Crystal  Space group  Case  Functional  Remark  Result  experimental value
Cd3S2Se  P3m1  (11-20) surface, 6.4 Å film  PBE  -  ionization potential (IP) 5.81 eV  -
Ag$_{4}$Sb$_{4}$Se$_{7}$S  R3m, No. 160  -  BLYP  doubtful: it includes the strain energy of another functional's geometry  enthalpy of formation -0.06 eV/atom  -
Pb3Ti2SnO9  P4mm  neutral H interstitial, 30-atom cell  r²SCAN  -  total magnetization of the cell 1 μ_B; maximum local spin moment 0.257 μ_B  -
BGaAlP$_{3}$(010) surface  Imm2, No. 44  d$_{slab}$ = 3.6 Å  PBEsol  -  surface energy 0.74 J m-2  -
GaAl$_{4}$P$_{3}$As$_{2}$  R3m, No. 160  -  PBEsol  -  enthalpy of formation -0.49 eV/atom  -
SnPt$_{2}$S$_{3}$Se$_{3}$  Cm, No. 8  ultrathin sheet, layer count 2  PBE+D3(BJ)  -  average nearest-neighbor distance 2.450 Å; vertical distance between the top and bottom atoms 8.315 Å; average spacing between adjacent layers 5.384 Å  -
Ga$_{5}$Sb$_{3}$PAs  P1, No. 1  -  PBE  doubtful: the gap is so narrow that the bands may be crossed or inverted  calculated band gap 0.04 eV  -
BiSb$_{3}$Te$_{2}$Se$_{4}$  -  ultrathin sheet  PET-OMAD-S (machine-learned potential)  -  enthalpy of formation -0.21 eV/atom  -
K$_{8}$Se$_{3}$S  Pm$\bar{3}$m, No. 221  -  HSE06@PBE  -  calculated band gap 2.93 eV  -
MgCd$_{2}$O$_{3}$(11$\bar{2}$0) surface  P3m1, No. 156  d$_{slab}$ = 7.0 Å  PBE  -  ionization potential (IP) 5.58 eV  -
rock-salt burnt lime(001) surface  -  d$_{slab}$ = 14.2 Å  LDA  -  calculated minimum direct band gap 3.127 eV  bulk CaO (Fm-3m): smallest direct gap 7.08 eV (assigned to Γ though others put the least direct gap at X, at an unstated temperature)
WTiO$_{4}$(001) surface  P2$_{1}$/c, No. 14  d$_{slab}$ = 7.5 Å  r²SCAN  doubtful: it includes the strain energy of another functional's geometry  surface energy 1.41 J m-2  -
NbVO$_{5}$  Cm, No. 8  -  PET-OMAD-S (machine-learned potential)  -  volume per atom 13.0 Å3/atom  -
Cd$_{2}$SeTe(11$\bar{2}$0) surface  P3m1, No. 156  d$_{slab}$ = 6.7 Å  PBE  -  E$_{vac}$ − E$_{CBM}$ 3.56 eV  -
wurtzite magnesium telluride  -  -  PET-OMAD-S+D3(BJ) (machine-learned potential)  -  volume per atom 32.0 Å3/atom  volume 33.00 Å³/atom (diffraction)
ZrTiSi$_{2}$  P2$_{1}$/m, No. 11  Zn$_\text{Si}$ (next to 2 Si, 4 Ti and 3 Zr), +1% biaxial strain in the (100) plane (indexed on the ordered cell), 6.25% Zn doping  PBE  -  N(E) within ~0.4 eV of E$_{F}$ 0.436 states/eV per atom  -
orthorhombic zinc germanium dinitride(100) surface  Pna2$_{1}$, No. 33  d$_{slab}$ = 10.8 Å  LDA  -  surface energy 1.99 J m-2  -
MgAl$_{2}$SiO$_{6}$  P$\bar{3}$m1, No. 164  V$_\text{Mg}^{0}$, 40-atom supercell  LDA  -  total magnetization of the cell 2 μ_B; maximum local spin moment 0.198 μ_B  -
NbTaTi$_{2}$Si$_{4}$  Pmmm, No. 47  V$_\text{Ti}^{0}$ (next to 8 Si and 4 Ta), 32 atoms per supercell, pure elements as reference  r²SCAN  -  E$_{f}$ 2.23 eV  -
La$_{3}$YGe$_{2}$I$_{4}$  Pm, No. 6  -  PET-OMAD-S+D3(BJ) (machine-learned potential)  -  Voigt–Reuss–Hill shear modulus 9.98 GPa; Hill-averaged Young's modulus 26.75 GPa; maximum zone-centre vibrational frequency of the computational cell 184.9 cm-1; mixing energy relative to La$_{2}$GeI$_{2}$ and Y$_{2}$GeI$_{2}$ in the R$\bar{3}$m structure 3.737 meV/atom; isotropic Poisson ratio (VRH) 0.340  -
zinc-blende aluminum monophosphide(110) surface  -  d$_{slab}$ = 11.7 Å  MS2  -  ionization potential (IP) 6.05 eV  -
Nb$_{2}$MoWSe$_{8}$  -  ultrathin sheet  LDA  -  work function φ 5.68 eV  -
Ba3TiMoO8  R3m  v_Ba× (10-fold site), 26-atom cell, from the pure elements  PBE  doubtful: it includes the strain energy of another functional's geometry  E$_{f}$ 8.96 eV  -
Ti$_{3}$SiO$_{8}$  P$\bar{4}$m2, No. 115  -  PBEsol  -  orientationally averaged electronic relative permittivity ε$_{r}$,∞ 2.929; orientationally averaged refractive index in the long-wavelength limit 1.711; birefringence (n$_{e}$ − n$_{o}$) -0.003  -